Calculated properties

With GGA-PBEsol, we obtain for Ag6Si2O7 [P2/c, No. 13] (uniaxial [010] strain of -1.5%) a V/N of 13 Å³/atom. When unstrained Ag6Si2O7 (P2/c) is measured, the volume is 13.57 Å³/atom (diffraction). With PET-OMat-S (machine-learned potential), we obtain for Hf2CoNiSi2Ge2 [P1] (P1 order with 50% unlike pairs) a V/N of 15 Å³/atom. With GGA-PBEsol, we obtain for BaAgAlGa2 [Imm2, No. 44] a V/N of 22 Å³/atom. With GGA-PBEsol, we obtain for NiAs-type TiTe [P63/mmc] (at 3 GPa) a V/N of 20 Å³/atom. Experiment gives TiTe (P63/mmc) at ambient pressure a volume of 20.34 Å³/atom (diffraction). Calculations on Pd5Ni7 [Cmmm] with EAM (force field) yield a V/N of 13 Å³/atom. With MACE-MPA-0 (machine-learned potential), we obtain for Ni3Sb [P63/mmc] a V/N of 13 Å³/atom. As measured, Ni3Sb (Pmmn) has a volume of 13.02 Å³/atom (diffraction). With MACE-MPA-0 (machine-learned potential), we obtain for MgGe2O5 [P-1, No. 2] a V/N of 11 Å³/atom. With GGA-PBEsol, we obtain for LaAgS [P4/nmm, No. 129] a V/N of 25 Å³/atom.